First-principles data

When MgCdZnTe3 (space group P3m1) is calculated with PET-OMAD-S+D3(BJ) (machine-learned potential), the volume is 30.6 Å³/atom.

We ran LDA on LiYZn6P5 (space group I4mm) (at 1 GPa) and found that its volume is 16.5 Å³/atom.

When Nb2Se5 (space group I4/mmm) is calculated with SevenNet-l3i5 (machine-learned potential), the volume is 42.6 Å³/atom.

When VWO5 (space group Pmn21) is calculated with GGA-PBE, the volume is 13.2 Å³/atom.

We ran GGA-PBEsol on W2MoCo (space group Fm-3m) and found that its volume is 14.3 Å³/atom.

When DyFeB4 (space group Pbam) is calculated with GGA-PBE, the volume is 9.4 Å³/atom.

When CrN (space group I4/mmm) (at 10 GPa) is calculated with GGA-PBE, the volume is 8.5 Å³/atom. Measurements on CrN (Fm-3m) at ambient pressure find a volume of 8.92 Å³/atom (diffraction).

When Pd2LiBi (space group Fm-3m) is calculated with PET-OMAD-S (machine-learned potential), the volume is 16.8 Å³/atom.